Computed values

| formula | symmetry | system | functional | net magnetization [μ_B/atom] | measured |
|---|---|---|---|---|---|
| MnCoB2 | No. 31 | under uniaxial strain of +1.6% in the [100] direction | revPBE | 0.49 | unstrained Co0.5Mn0.5B (alloy, Pnma): saturation moment per atom 0.4245 μB (VSM) |
| lithium hexafluoromanganate(IV) | No. 65 | - | PBE+U | 0.33 | - |
| Tl3BiV2O8 | No. 164 | - | DFT (r2SCAN) | 0.00 | - |
| SrAuMnAs2 | I-4m2 | +1.8% shear strain between [001] and [100] | DFT (PBEsol) | 0.80 | - |